Calculated properties

With mBEEF, we obtain for Sc3Pd2Ag (P4/mmm) a volume of 19 Å³/atom.

Calculations on Ge₂Si₇C (R3m, no. 160) with r2SCAN yield a volume of 19 Å³/atom.

Calculations on InGaP2 (R3m) (R3m order with 12% unlike pairs) with PBEsol yield a volume of 23 Å³/atom.

With r2SCAN+D3(BJ), we obtain for Al₂GeSe (I4̄2d, no. 122) (-1.6% biaxial strain parallel to (001)) a volume of 23 Å³/atom.

With rVV10, we obtain for VWMoSe₆ (P3m1, no. 156) a volume of 21 Å³/atom.

With HSE06, we obtain for Ta₃VAu₂ (P1, no. 1) a volume of 17 Å³/atom.

With PBEsol, we obtain for Cu₂GeSe₂Te (Imm2, no. 44) a volume of 23 Å³/atom.

Calculations on Ba₂HfFeO₆ (Fm3̄m, no. 225) with CHGNet 0.3.0 (machine-learned potential) yield a volume of 14 Å³/atom.

With r2SCAN, we obtain for Li₄OBr₂ (I4/mmm, no. 139) a volume of 15 Å³/atom.

Calculations on KAlSe₂ (I4̄2d, no. 122) (at 4 GPa) with WC yield a volume of 25 Å³/atom.

Calculations on NaAlSe₂ (I4̄2d, no. 122) (uniaxially strained by -1.6% along [110]) with r2SCAN yield a volume of 26 Å³/atom. As measured, unstrained NaAlSe2 (C2/c) has a volume of 24.88 Å³/atom (diffraction).

Calculations on Pd7Al3 (C2/m) (-0.8% biaxial strain in the (010) plane) with HSE06 yield a volume of 14 Å³/atom.

With LDA, we obtain for Li2MgBr4 (Cmmm) (-0.8% uniaxial strain along [010]) a volume of 21 Å³/atom.

With vdW-DF3-opt2, we obtain for ordered AlP₀.₅As₀.₅ (P4/mmm, no. 123) a volume of 17 Å³/atom.

With GFN1-xTB (tight binding), we obtain for ordered InP₀.₂₅As₀.₇₅ (Amm2, no. 38) a volume of 28 Å³/atom.

With PBEsol, we obtain for Pb₅CdSeTe₅ (P3m1, no. 156) (-0.8% biaxial strain parallel to (0001)) a volume of 31 Å³/atom.

Calculations on Mg₂GeO₄ (magnesium orthogermanate) (Fd3̄m, no. 227) (at 10 GPa) with PBEsol yield a volume of 10 Å³/atom. In the lab, Mg2GeO4 (Fd-3m) at ambient pressure shows a volume of 10.01 Å³/atom (diffraction).

With PBEsol, we obtain for MnPdN2 (I-42d) (-3.6% uniaxial strain along [100]) a volume of 11 Å³/atom.

With HSE06, we obtain for Dy4SnSiS2 (I-4m2) (remark: doubtful: the cell may not be fully relaxed) a volume of 25 Å³/atom.

Calculations on Ca₆W₂N₆O (R3̄, no. 148) with r2SCAN+rVV10 yield a volume of 16 Å³/atom.

With r2SCAN, we obtain for Cd₂SnSSe₂ (P3̄m1, no. 164) a volume of 23 Å³/atom.

Calculations on C₆H₁₆B₂Cl₄N₂ (P1̄, no. 2) (+4.5% biaxial strain parallel to (001)) with rVV10 yield a volume of 10 Å³/atom.

Calculations on Ag₅Al₂ (I4/mmm, no. 139) (at 2.5 GPa) with PET-OMat-S (machine-learned potential) yield a volume of 17 Å³/atom.

With rev-vdW-DF2, we obtain for MnTe₂ (manganese ditelluride) (Cmce, no. 64) a volume of 26 Å³/atom. As measured, MnTe2 (Pa-3) has a volume of 27.89 Å³/atom (diffraction).

With PET-OMAD-S (machine-learned potential), we obtain for ordered PbS₀.₅Te₀.₅ (R3̄m, no. 166) (R3m chemical order, 50% hetero-pairs) a volume of 29 Å³/atom.

Calculations on USn (I4₁/amd, no. 141) with r2SCAN (remark: doubtful: the cell isn't fully relaxed) yield a volume of 27 Å³/atom.

Calculations on GeSe (Pmma) with LDA yield a volume of 27 Å³/atom. Measurements on GeSe (Pnma) find a volume of 22.57 Å³/atom (diffraction).

Calculations on ordered Ga₀.₇₅Al₀.₂₅As (Cm, no. 8) with SevenNet-0+D3(BJ) (machine-learned potential) yield a volume of 23 Å³/atom.

With r2SCAN, we obtain for HfMo₃V₂N₆ (P3m1, no. 156) a volume of 10 Å³/atom.

Calculations on Ga₂Al₃NAs₄ (R3m, no. 160) with GFN1-xTB (tight binding) yield a volume of 20 Å³/atom.

With r2SCAN, we obtain for Pr2Zr2O5S2 (I4/mmm) (remark: doubtful: the cell isn't fully relaxed) a volume of 18 Å³/atom.

With SCAN+rVV10, we obtain for CoIr₃ (Pm3̄m, no. 221) (+2.4% biaxial strain parallel to (001)) a volume of 13 Å³/atom.